| Crystal | Space group | Case | Theory | Remark | Result | experiment |
|---|---|---|---|---|---|---|
| (P, In)-codoped CdTe (10^17.5 and 10^16.3 cm⁻³, respectively) grown at 480 °C and an anion share of 0.3 | - | - | VASP (PBEsol with hybrid band edges) | in holes, at the solubility limit | log10 doping limit (cm⁻³) 16.44 | - |
| (110)-oriented cubic W7Tc8 surface | Fm-3m | alternate slab termination | r2SCAN+rVV10 | perhaps lowered by a distortion | surface energy 2.54 J m-2 | - |
| LiMg2In | Fm-3m | - | r2SCAN | - | formation energy per atom -0.21 eV/atom | - |
| H in Mo with 3000 ppm Ti at 60 °C and −0.8 GPa | - | - | PBE | positive pressure is hydrostatic tension | binding energy of the trapping center 0.207 eV | - |
| Na-doped SnS (10^19.6 cm⁻³) grown at 625 °C with an anion share of 0.3 | - | - | VASP (PBEsol) | - | log10 of the free hole concentration p in cm⁻³ 19.61; EA − EV 0.00140 eV; common logarithm of the compensating charge per cubic centimetre 16.04; dopant supersaturation -0.313 eV | - |
| orthorhombic Cs3LuAs2 | Immm | - | r2SCAN+rVV10 | - | density ρ 4.03 g/cc; signed distance to the hull of all other phases (positive above) 300 meV/atom; energy of cohesion 2.75 eV/atom | - |
| Na-doped ZnTe (10^16.6 cm⁻³) grown at 700 °C with an anion share of 1 | - | - | VASP (PBEsol) | - | log10 of the free hole concentration p in cm⁻³ 18.79; EA − EV 0.0447 eV; common logarithm of the compensating charge per cubic centimetre 14.17 | - |
| WS2: monolayer WS2 with 1 Au, 1 P and 1 W added, and 2 S removed, structure 018710 | - | - | Our DFT code (PBEsol) | - | relative energy (starting structure = 0) -7.85 eV | - |
| hexagonal Fe6SiP2 | P-62m | - | r2SCAN | - | formation energy per atom -0.24 eV/atom | - |
| cubic Zr2WTc | Fm-3m | - | r2SCAN+rVV10 | - | density ρ 10.73 g/cc; energy of cohesion 6.75 eV/atom; electronic DOS g(EF) 1.24 per eV per atom | - |
| cubic LaAcAl2O6 | Fm-3m | - | r2SCAN | - | formation energy per atom -3.60 eV/atom | - |
| B2 RhGa | Pm-3m | - | r2SCAN | - | cell volume per atom 13.5 Å^3/atom | volume = 13.55 Å³/atom (diffraction) |
| SiO2: α-quartz with 1 Ge and 3 O added, and 1 Si removed, structure 1c50db | - | - | Our DFT code (PBEsol) | - | relative energy (starting structure = 0) -0.32 eV | - |
| NaTl2ScF6 | Fm-3m | - | r2SCAN+rVV10 | - | cell volume per atom 15.4 Å^3/atom | - |
| TiTeSe4 | C2/m | - | optB86b-vdW | - | cell volume per atom 25.7 Å^3/atom | - |
| YRu2 | Fd-3m | (111) surface, another cut | PBE | - | surface energy 1.89 J m-2 | - |
| orthorhombic ScIrBi | Cmcm | - | r2SCAN+rVV10 | - | formation energy per atom -0.54 eV/atom | - |
| Sc2GaAlO6 | P-6m2 | - | r2SCAN+rVV10 | - | net spin moment 0.00 Bohr magnetons per atom | - |
| (101)-oriented tetragonal CsPt2P2 surface | I4/mmm | - | r2SCAN+rVV10 | perhaps lowered by a distortion | surface energy 0.50 J m-2 | - |
| RhIrB2 | P-6m2 | (10-11) surface | PBE | - | surface energy 1.84 J m-2 | - |
| USb2 | P4/nmm | - | r2SCAN | - | maximum magnetic moment on an individual atom 2.30 μ_B; magnetic polarization J 0.00 T; abs(P(EF)) 0.0 %; energy by which FM order is favored over the best competing order -79 meV per magnetic atom | ordered moment = 1.88 μB (for U) |
| rhombohedral TiNbC2 | R-3m | - | r2SCAN | - | net spin moment 0.00 Bohr magnetons per atom | - |
| β-zinc borate phosphate | - | - | r2SCAN | - | ionisation energy of a hydrogen-like donor 98.06 meV; effective Bohr radius of a hydrogenic donor 7.8 Å; ε_static (point-charge screening) 9.9 | - |
| tetragonal KSrTaO4 | I4mm | - | r2SCAN | - | energy gain upon hole self-trapping 0.84 eV; energy of the self-trapped hole level above the valence band maximum 2.36 eV | - |